BaCd2P2 in P-3m1 by WC → reciprocal of the direction-averaged inverse hole effective mass 0.126 m_e
rhombohedral NaYO2 in R-3m, no. 166 by PBE → ρ_calc 4.222 g/cm3, average nearest-neighbor distance 2.362 Å, a-axis lattice constant 3.422 Å, lattice constant c 16.74 Å, mean bond length between the O site and its 6 nearest neighbours 2.425 Å; vs experiment: a = 3.405, c = 16.601 Å (powder XRD)
tetragonal TaNbO5 in I4mm, no. 107 by MACE-MPA-0 (machine-learned potential) → cell volume per atom 19.4 Å3/atom
orthorhombic RhIrO4 in Cmmm, no. 65 by MACE-MPA-0 (machine-learned potential) → polycrystalline shear modulus in the Voigt-Reuss-Hill approximation 73.39 GPa, Hill Young's modulus EH 198.1 GPa
orthorhombic SnSi2CGe2 in Imm2, no. 44, (100) biaxial strain, ε = +2.4% by PBE → cell volume per atom 20.4 Å3/atom
orthorhombic Mn2Fe3O8 in Cmce, no. 64 by PBE+U → ΔHf -1.60 eV/atom
SnBiSbTe4, ultrathin sheet, in-plane uniaxial ε = +2%, ⊥ shortest lattice translation by PBE → EA 4.52 eV
orthorhombic TmNi2BSi in Cmcm, no. 63 by PBE → a-axis lattice constant 3.815 Å, cell length b 10.65 Å, lattice constant c 6.643 Å
tetragonal Zr2N2O in I4/mmm, no. 139 by PET-MAD-S 1.6 (machine-learned potential) → cell volume per atom 17.8 Å3/atom
Ti4NiCu3Al4 in Pm, -0.75% biaxial strain in the (001) plane by PBE → magnetic moment per atom 0.34 Bohr magnetons per atom
triclinic PtSi3P2 in P1, no. 1 by r2SCAN → cell volume per atom 17.1 Å3/atom
hcp Li in P63/mmc by RPBE → density of states within about 0.2 eV of the Fermi energy 0.493 states/eV per atom, Fermi-surface average of vF 7.909 10⁵ m/s
AuGa2 in Fm-3m by PBEsol → elastic stiffness constant C44 26.37 GPa, Voigt-Reuss-Hill Poisson ratio ν_VRH 0.399, polycrystalline longitudinal sound velocity 3.360 km/s, shear sound speed (polycrystalline) 1.380 km/s, θD from elastic constants 175.0 K; vs experiment: Debye temperature = 196 K (fluorite)
hexagonal GaVO2Se2 in P-6m2, no. 187, same cell size and shape as InVO2Se2 by PBE+D3(BJ) (remark: doubtful) → density of states within about 0.2 eV of the Fermi energy 0.423 states/eV per atom
Ag2CuSn in Pm by PBEsol → mean bond length between the Cu site and its 12 nearest neighbours 2.855 Å
InSb by PBE0 (remark: doubtful: the run may have ended in a false, metastable or unconverged electronic or spin state) → computed bandgap energy 0.00 eV; vs experiment: band gap = 0.17 eV (zincblende, 300 K)
rhombohedral HfTaC2 in R-3m, no. 166, +2.4% strain along [1-100], no Poisson relaxation by PBE → density of states within about 0.2 eV of the Fermi energy 0.285 states/eV per atom, Fermi-surface average of vF 7.254 10⁵ m/s, σ (uniaxial, tension positive) 12.25 GPa
orthorhombic LaF3 in Pnma, no. 62, +1% strain along [100], no Poisson relaxation by PBE → average nearest-neighbor distance 2.469 Å, shortest La–neighbor distance in the first coordination shell 2.464 Å, longest La–neighbour distance in the first coordination sphere 2.556 Å
B2 AuZn in Pm-3m, no. 221 by r2SCAN → cell volume per atom 15.7 Å3/atom; vs experiment: volume = 16.23 Å³/atom (diffraction)
tetragonal KYSn2O6 in P4/mmm, no. 123 by PBEsol → incompressibility 159 GPa
rhombohedral Al2S3 in R-3c, no. 167 by PBEsol → me* 0.45 m_e
orthorhombic AgNO2 in Imm2, no. 44, uniaxial strain ε = +1.2% along [100] by r2SCAN+D4 → computed Eg (direct) 1.772 eV
rhombohedral PtCu4Al2 in R3m, no. 160, uniaxial strain ε = +1.6% along [0001] by PBEsol → average strain perpendicular to the loading direction -0.426 %
orthorhombic Zr3N2O3 in Cmcm, no. 63 by PET-OMAD-S (machine-learned potential) → cell volume per atom 14.1 Å3/atom
Mo4SeS in P3m1 by rev-vdW-DF2 → ρ_calc 8.484 g/cm3, average nearest-neighbor distance 2.540 Å, a-axis lattice constant 3.085 Å, lattice constant c 23.50 Å, mean first-shell distance at the Mo site 2.634 Å
ZrMoN2 in P-3m1 by LAK (remark: doubtful: it includes the strain energy of another functional's geometry) → ΔHf -0.82 eV/atom
tetragonal SrHfSe3 in P4mm, no. 99 by SevenNet-l3i5+D3(BJ) (machine-learned potential) (remark: without LO-TO splitting) → top zone-centre optical mode 243 cm^-1
orthorhombic Cd2InN in Cmcm, no. 63, same cell size and shape as Zn2InN by PBE → density of states within about 0.2 eV of the Fermi energy 0.196 states/eV per atom
nitratine (NaNO3) in R-3c, -2% biaxial strain in the (0001) plane by PBE+D3 → E(ε) − E(0) 2.005 meV per atom, direction-averaged in-plane stress σip (positive for tension) -1.293 GPa
orthorhombic CuSbS2 in Pnma, no. 62, uniaxial strain ε = +1% along [001] by PBEsol → computed Eg (direct) 1.011 eV; vs experiment: unstrained CuSbS2 (Pnma): smallest direct gap = 1.6 eV (300 K, optical absorption)
antifluorite Na2O, uniaxial strain ε = +2.4% along [111] by GW (G₀W₀@PBE) → computed bandgap energy 3.39 eV
YCrO3 in R3c by revPBE → magnetic moment per atom 0.00 Bohr magnetons per atom